Computed values

Crystal; Space group; System; Functional; Remark; Result; measured
Nb10Pb7; P-31m; -2.4% biaxial strain in the (0001) plane; PET-MAD-S 1.6 (machine-learned potential); -; "energy relative to the unstrained structure 16.12 meV atom⁻¹; average in-plane stress (tensile positive) -5.044 GPa"; -
orthorhombic ZrTiVN4; Cmc21; -; HSE06; -; calculated band gap 0.00 eV; -
trigonal AgGaP2Se6; P-31c; biaxially strained by -0.5% in the (0001) plane; r²SCAN+D3(BJ); doubtful; hole effective mass (harmonic mean over directions) 0.927 m₀; -
tetragonal LiIn3As2S2; P-4m2; -; HSE06; -; calculated minimum vertical band gap 1.262 eV; -
tetragonal Sr2BiI; P4/mmm; in the Ca2BiI lattice; WC; -; "C33 169.8 GPa; C44 7.63 GPa; Voigt-Reuss-Hill Poisson ratio ν_VRH 0.333"; -
tetragonal Sc5CoGa4; P4/mmm; -; vdW-DF2; -; calculated band gap 0.00 eV; -
tetragonal USb2 (uranium diantimonide); P4/nmm; -; MACE-MPA-0 (machine-learned potential); -; incompressibility 76 GPa; bulk modulus = 68.7 GPa (tetragonal anti-Cu2Sb type, 300 K, powder X-ray diffraction in diamond anvil cell)
triclinic ZnCuMo2O8; P-1; at a pressure of 16 GPa; r²SCAN0; -; calculated band gap 3.92 eV; -
orthorhombic Hf2Co2Zn; Immm; -; PBEsol; -; E_form -0.39 eV/atom; -
trigonal NiAg2CuIn2; P3m1; biaxially strained by -4.5% in the (0001) plane; PBEsol; -; calculated band gap 0.00 eV; -
orthorhombic TaMnNi5Rh; Pmmm; uniaxial strain ∥ [010]: +0.8%; r²SCAN; -; calculated band gap 0.00 eV; -
monoclinic In6S7 (hexaindium heptasulfide); P21/m; -2.25% equibiaxial strain in (010), other strain components zero; PET-OMat-S (machine-learned potential); -; "energy relative to the unstrained structure 6.638 meV atom⁻¹; average in-plane stress (tensile positive) -2.094 GPa"; -
trigonal MgCu2Zn3O6; P31m; -; BLYP; doubtful: it includes the strain energy of another functional's geometry; E_form -1.41 eV/atom; -
monoclinic Y2Ag2ZrSnS8; C2/m; -; SCAN0; -; calculated band gap 1.73 eV; -
orthorhombic LaGaPBi; C2221; -; PBEsol; doubtful; near-Fermi-level density of states (DOS, window half-width ≈ 0.2 eV) 0.051 states/eV per atom; -
cubic Sr2ZrHfO6; Fm-3m; -; LDA+U; -; average volume per atom 13.6 Å^3/atom; -